1. SrPd2P2 in I4/mmm: PBEsol C33 203.2 GPa, C44 69.31 GPa, Poisson's ratio (Voigt–Reuss–Hill average) 0.294, polycrystalline longitudinal elastic wave velocity vl 5.267 km s⁻¹, polycrystalline transverse sound velocity 2.847 km s⁻¹, ΘD (elastic) 366.8 K [experimental value: Debye temperature 302 K (single crystal, calorimetric, relaxation calorimetry)]